crystal; space group; system; experimental value; theory; mean atomic volume [Å³/atom]
Ta-Au compound TaAu2; P2_1/m; -; -; r²SCAN+D3(BJ)-ATM; 17.2
Zn2CdO3 (zinc cadmium oxide); Cmc2_1; -; -; DFT (PBEsol); 13.0
ordered Hf0.25Zr0.75Se0.25Te1.75; Pm; -; -; HSE06+D3(BJ); 27.4
Li3AuSe2 (lithium gold selenide); R-3c; -; -; MS-B86bl; 20.2
boron nitride; F-43m; uniaxially strained by +1.2% along [001]; unstrained BN (F-43m): volume 5.91 Å³/atom (diffraction); r2SCAN meta-GGA; 5.9
strontium chromate(VI); I4_1/amd; -; SrCrO4 (P21/c): volume 14.26 Å³/atom (diffraction); r2SCAN meta-GGA; 15.6
SbPTeSe2; Cm; -; -; rVV10; 28.3
Zr2Pd4HgAu; Cmmm; -; -; r2SCAN meta-GGA; 17.1
Ni-Pd-Sn compound Ni2PdSn; P6_3/mmc; -; -; DFT (PBEsol); 14.2
NaAlZrO4; I-4; -; -; HSE06 hybrid DFT; 16.5
ScTiNO2; I212121; -; -; DFT (PBEsol); 10.6
IrTaO4 (iridium tantalum oxide); I4_1md; -; -; DFT-LDA; 11.0